Simulation summary

Crystal  Space group  Theory  Remark  Result  experiment
cesium palladium selenide (Cs₂PdSe₈)  I4₁/acd  PBEsol  -  unit-cell edge length a 14.889 angstrom; unit-cell edge length c 12.873 angstrom  -
aluminum antimonide (AlSb)  F4̄3m  B3LYP  -  bulk elastic modulus 50 GPa  bulk modulus 58.2 GPa
beta-K₂CrO₄  -  PBE  the highest polar mode's  TO(Γ) frequency 930 cm-1  -
Tl2Hg3S4  C2/c  LDA  -  mean atomic volume 24 Å^3/atom  volume 25.07 Å³/atom (293 K, diffraction)
lithium vanadium oxide (LiV₃O₈)  P2₁/m  RPBE  -  maximum Gamma-point phonon wavenumber with the LO-TO correction 1021 cm-1  -
awaruite (FeNi₃)  -  MS2  -  isotropic shear modulus 102 GPa; effective isotropic Young modulus Y 265 GPa; polycrystalline Poisson's ratio ν 0.294; C11 297 GPa; C12 173 GPa; C13 173 GPa  C11 246 GPa (298 K), C12 148 GPa (298 K)
L12 ZrRh₃  -  MS2  -  bulk elastic modulus 238 GPa  -
L21 Ni₂MnGa  -  r²SCAN+D3  from a calculation that gave no moduli  C11 111 GPa; C12 201 GPa; C13 201 GPa; C33 111 GPa; C44 129 GPa; C66 129 GPa  C11 152 GPa (L2_1), C12 143 GPa (ultrasonic velocities at room temperature), C44 103 GPa (ultrasonic velocities at room temperature)
BiTeCl  P6₃mc  PBEsol  -  unit-cell edge length a 4.231 angstrom; unit-cell edge length c 12.683 angstrom  a = 4.241 Å
zinc blende InSb  F4̄3m  PBE0  -  isotropic shear modulus 24.3 GPa; effective isotropic Young modulus Y 61.7 GPa; polycrystalline Poisson's ratio ν 0.272; C11 67.0 GPa; C12 34.2 GPa; C13 34.2 GPa  shear modulus 22.1 GPa (isotropic average of measured elastic constants), Young's modulus 61.9 GPa (zincblende, isotropic polycrystal average), Poisson's ratio 0.27 (sphalerite), C11 65.9 GPa (zincblende), C12 37.35 GPa (zincblende, 298 K)
Fe₂(SeO₃)₃  P6₃/m  r²SCAN+D3  D3 may have made this false  formation enthalpy -1.1 eV atom⁻¹  Fe2(SeO3)3 (phase not stated): formation enthalpy -1706.2 kJ/mol, or -1.2631 eV/atom (298 K)
TiNiSb  F-43m  r2SCAN  -  mean atomic volume 17 Å^3/atom  volume 16.92 Å³/atom (diffraction)
LaAu intermetallic  Pnma  optB88-vdW  -  mean atomic volume 28 Å^3/atom  -
beta-RuP₄  P1̄  optB86b-vdW  -  formation enthalpy -0.5 eV atom⁻¹  -
perovskite KMgF₃  -  PBE0  without LO-TO splitting  highest-frequency Γ mode without LO–TO splitting 445 cm-1  highest zone-centre phonon 456.7 cm⁻¹ (single crystal, infrared reflectivity at room temperature)
crocoite (PbCrO₄)  -  MS2  -  mean atomic volume 15 Å^3/atom  volume 14.67 Å³/atom (diffraction)
karrooite (MgTi2O5)  Cmcm  PBE0  -  bulk elastic modulus 183 GPa  bulk modulus 158 GPa (karrooite, pseudobrookite type, disordered cations, isothermal, K' fixed at 4, high-pressure X-ray diffraction)
β-MgMoO4  C2/m  PET-MAD (a learned potential that was trained on r²SCAN), at its own relaxed structure and not DFT's  -  mean atomic volume 13 Å^3/atom  volume 13.23 Å³/atom (293 K, diffraction)
TiB  Pnma  r²SCAN-L  -  unit-cell edge length a 6.100 angstrom; length of lattice vector b 3.044 angstrom; unit-cell edge length c 4.555 angstrom  a = 6.14, b = 3.06, c = 4.57 Å (polycrystal, Debye-Scherrer X-ray powder diffraction, on the paper's own axes)
K₂EuSiSe₅  P2₁/c  r2SCAN  -  formation enthalpy -1.3 eV atom⁻¹  -
galena (PbS)  Fm-3m  HSE06  -  theoretical minimum direct band gap 0.89 eV  smallest direct gap 0.41 eV (rocksalt, 300 K)
gold selenide (AuSe)  C2/m  LAK  -  unit-cell edge length a 9.054 angstrom; length of lattice vector b 3.748 angstrom; unit-cell edge length c 6.610 angstrom; angle β between lattice vectors a and c 102.88 °  a = 8.363 Å (powder X-ray diffraction, on the paper's own axes)
AlB2-type ScB2  P6/mmm  SCAN  -  mean atomic volume 10 Å^3/atom  volume 10.08 Å³/atom (diffraction)
orthorhombic perovskite ScAlO₃  -  vdW-DF3-opt2  -  isotropic shear modulus 124 GPa; effective isotropic Young modulus Y 313 GPa; polycrystalline Poisson's ratio ν 0.260; C11 440 GPa; C12 152 GPa; C13 135 GPa  shear modulus 140 GPa (perovskite, isotropic aggregate value)